Computed values

- TeO2 (C2, monoclinic): HSE06+BSE refractive index at 589 nm including excitonic effects 2.585; vs observed: TeO2 (phase not stated): refractive index = 2.26 (single crystal, at 630 nm, anomalous Bragg diffraction geometry)
- Nb2BSb (P63/mmc, hexagonal), in the Nb2BAs lattice: GGA-PBEsol intrinsic resistivity at 300 K 22.4 μΩ cm
- WSrBa2O6 (R-3, rhombohedral): GGA-PBEsol density 6.833 g/cm^3, average nearest-neighbour interatomic distance 2.127 Å, lattice constant a 6.108 Å, lattice parameter c 14.49 Å, ⟨d_NN⟩ (W site, 6-fold coordination) 1.935 Å
- SiGe (P-3m1), +1.5% biaxial strain in the (0001) plane: PET-OMat-S (machine-learned potential) total energy per atom referenced to zero strain 5.461 meV/atom, average in-plane stress (σ_xx + σ_yy)/2 (tensile > 0) 2.580 GPa
- Al8Sr3Ba (P3m1, trigonal): LDA mean density of states in a window of roughly ±0.4 eV centred on E_F 0.518 states/eV per atom
- ZnO (R3m, rhombohedral): PET-OMAD-S (machine-learned potential) volume 11.8 Å^3/atom; vs observed: ZnO (P63mc): volume = 11.90 Å³/atom (293 K, diffraction)
- CdHfZn4 (P6/mmm): PET-OMAD-S (machine-learned potential) B_0 89 GPa
- Pd2LaSi (R-3m, rhombohedral): HISS elastic stiffness constant C13 81.57 GPa, elastic stiffness constant C33 134.0 GPa, elastic stiffness constant C44 14.87 GPa, Hill-averaged Poisson ratio 0.392, speed of sound (longitudinal, polycrystalline) 4.208 km/s, transverse acoustic velocity v_T in polycrystalline form 1.771 km/s
- KNa5H4F2 (Cm): r²SCAN highest Γ-point phonon frequency of the simulation cell 958.9 cm-1, ΔE_mix vs. P-3m1 K3H2F and P-3m1 Na3H2F 25.52 meV/atom
- B6P2AsSb3 (P3m1, trigonal): r²SCAN density 5.162 g/cm^3, average nearest-neighbour interatomic distance 2.081 Å, lattice constant a 3.504 Å, lattice parameter c 17.15 Å, ⟨d_NN⟩ (B site, 4-fold coordination) 2.147 Å
- Fe8WMo (Cmmm, orthorhombic): GGA-PBEsol (remark: doubtful: it relaxed to a cell whose proportions differ from the given one's by over 8%) mean density of states in a window of roughly ±0.4 eV centred on E_F 0.825 states/eV per atom, spin polarization near E_F 15.76 %, VRH shear modulus G 85.44 GPa, VRH Young's modulus 228.5 GPa, highest Γ-point phonon frequency of the simulation cell 304.8 cm-1, highest spin magnetic moment among all atomic sites 2.456 μB
- Ti4Mn (I4/m): SevenNet-l3i5 (machine-learned potential) VRH shear modulus G 10.03 GPa, VRH Young's modulus 29.27 GPa, elastic stiffness constant C11 148.3 GPa, elastic stiffness constant C12 107.7 GPa, elastic stiffness constant C13 96.59 GPa, elastic stiffness constant C33 189.6 GPa
- NaCs2AsBrCl5 (I4mm, tetragonal): HSE06 calculated band gap 3.77 eV
- ZnPtHf (Cmcm, orthorhombic): HSE06 elastic Debye temperature θ_D 267.0 K
- AlLa3 (Pm-3m, cubic): WC mean density of states in a window of roughly ±0.2 eV centred on E_F 1.274 states/eV per atom
- Zn3CdSeTe3 (Amm2, orthorhombic): rMGGAC calculated band gap 2.12 eV
- LiCsTeCl6 (P312, trigonal), at 4 GPa: GGA-PBEsol (remark: without LO-TO splitting) highest Γ-point phonon frequency 353 cm-1
- BiSb3Se6 (Pm, monoclinic): rVV10 VRH shear modulus G 22.24 GPa, VRH Young's modulus 55.82 GPa, Hill-averaged Poisson ratio 0.255
- ZnS (R3m, rhombohedral): r²SCAN density 4.133 g/cm^3, average nearest-neighbour interatomic distance 2.334 Å, lattice constant a 3.808 Å, lattice parameter c 37.40 Å, ⟨d_NN⟩ (S site, 4-fold coordination) 2.334 Å; vs observed: a = 3.82, c = 37.44 Å (12R); ZnS (phase not stated): density = 4 g/cm³ (powder, typical pigment grade)
- In2SrBa2As2P2 (Cm, monoclinic): GGA-PBEsol heat of formation -0.84 eV per atom
- KTe (Pbam, orthorhombic), -2.4% (001) biaxial strain, out-of-plane dimension fixed: r²SCAN lowest zone-center optical phonon frequency (negative if imaginary) 27.00 cm-1
- 2H-GaCuO2: LDA volume 10.8 Å^3/atom; vs observed: GaCuO2 (R-3m): volume = 11.32 Å³/atom (diffraction)
- InZr4Sc (Cmmm, orthorhombic): GGA-PBEsol heat of formation -0.19 eV per atom
- Ga4As2BiP (I-4, tetragonal): PET-OMAD-S (machine-learned potential) heat of formation -0.20 eV per atom